Calculated properties

| Crystal | Symmetry | Method | Remark | Formation energy from the elements [eV atom⁻¹] | lab value |
|---|---|---|---|---|---|
| B3 In1 P4 | P-4m2, No. 115 | GGA-PBEsol | - | -0.13 | - |
| KNaS (potassium sodium sulfide) | P63/mmc, No. 194 | MS2 | doubtful: it includes the strain energy of another functional's geometry | -1.15 | - |
| CuInS2 (copper indium sulfide) | Pmn21, No. 31 | DFT-LDA | doubtful: it includes the strain energy of another functional's geometry | -0.52 | CuInS2 (I-42d): formation enthalpy -221.7 kJ/mol |
| MoFeCoSi (molybdenum iron cobalt silicide) | F-43m, No. 216 | DFT-LDA | doubtful: it includes the strain energy of another functional's geometry | -0.21 | - |